| compound | space group | functional | V/N [A^3/atom] | expt. |
|---|---|---|---|---|
| Sr3HgBr8 | #166 | r²SCAN+rVV10 | 35 | - |
| LaYAl | #187 | r2SCAN | 29 | - |
| TlFeF6 | #163 | r²SCAN+U | 14 | - |
| Y4CuTe2Se | #10 | r²SCAN+rVV10 | 26 | - |
| V2RuPt2 | #12 | r2SCAN | 14 | - |
| SrIrO3 | #167 | r2SCAN | 12 | - |
| Hf4Ir3Zn | #139 | r2SCAN | 18 | - |
| Hg3AsSe4Br | #186 | r²SCAN+rVV10 | 27 | - |
| Nb12Sn3Bi | Pmmm | r2SCAN | 19 | - |
| KV5S8 | #8 | r2SCAN | 18 | - |
| C2H10F4MoN2O2 | P-1 | r²SCAN+U+rVV10 | 9 | volume = 9.15 Å³/atom (100 K, diffraction) |
| Cs2LiAsBr6 | #225 | r²SCAN+rVV10 | 31 | - |
| Fr2HfS3 | #63 | r²SCAN+rVV10 | 34 | - |
| YMg2Zn9 | #166 | r2SCAN | 16 | - |
| Sn5Bi | P6/mmm | r2SCAN | 29 | - |
| Ta2SeS2 | #11 | r2SCAN | 19 | - |
| YNi2Al | P63/mmc | r2SCAN | 17 | - |
| SrAuZn3 | #107 | r2SCAN | 21 | - |
| LiMo3O4(PO4)3 | P-1 | r²SCAN+U | 13 | volume = 12.80 Å³/atom (diffraction) |
| Y2Zr3Ge4 | P21/c | r2SCAN | 21 | - |
| Ti4Ni2Pd3 | #12 | r2SCAN | 14 | - |
| Mg2FeNb2O8 | #15 | r²SCAN+U | 11 | - |
| La2ThRe2N6 | #139 | r2SCAN | 14 | - |
| C30H16Cl2CuN4O4 | #2 | r²SCAN+rVV10 | 10 | - |